According to rVV10, Bi1 I4 Sb3 Te4 [P3m1, #156] has an average volume per atom of 38 Å³/atom. At the SevenNet-l3i5 (machine-learned potential) level, Ga4 N2 P1 Sb1 [Cm, #8] shows an average volume per atom of 20 Å³/atom. At the LDA level, Ag4 Al1 [C2/m, #12] shows an average volume per atom of 16 Å³/atom. According to OFR2, Mo1 V5 [P-3m1, #164] (-1.2% (0001) biaxial strain) has an average volume per atom of 13 Å³/atom. According to SevenNet-0 (machine-learned potential), Sr4ZnIn [P4/mmm] (-2.4% uniaxial strain along [001]) has an average volume per atom of 39 Å³/atom. According to vdW-DF3-opt2, B2 In1 P2 Sb1 [P3m1, #156] has an average volume per atom of 18 Å³/atom. At the LDA level, B2NP [Pmc21] (+3.6% biaxial strain in the (001) plane) shows an average volume per atom of 9 Å³/atom. At the HSE06 level, LaFeRhSi2 [F222] shows an average volume per atom of 17 Å³/atom. At the r2SCAN level, Au1 Co1 N1 Sr2 [P4/mmm, #123] shows an average volume per atom of 21 Å³/atom. According to r2SCAN, Al1 Cu4 [Cmmm, #65] has an average volume per atom of 14 Å³/atom. At the LDA level, B3 magnesium telluride (-2.4% [001] uniaxial strain) shows an average volume per atom of 32 Å³/atom. Experimentally, unstrained MgTe (P63mc) has a volume of 33.00 Å³/atom (diffraction). At the PET-MAD-S 1.6 (machine-learned potential) level, ordered Hf0.5Ti0.5Al2 [F-43m, #216] shows an average volume per atom of 16 Å³/atom. At the r2SCAN level, Sr2SnO4 [Cmce] (at 2.5 GPa) shows an average volume per atom of 15 Å³/atom. According to HSE06, thallium(I) hexafluorophosphate [R-3m, #166] has an average volume per atom of 16 Å³/atom. Experiment gives TlPF6 (Pa-3) a volume of 15.64 Å³/atom (diffraction). According to LDA, CaAuCu [Imm2] has an average volume per atom of 19 Å³/atom. At the HSE06 level, Ir1 Pt1 Rh1 Ti1 [Pmmm, #47] shows an average volume per atom of 14 Å³/atom.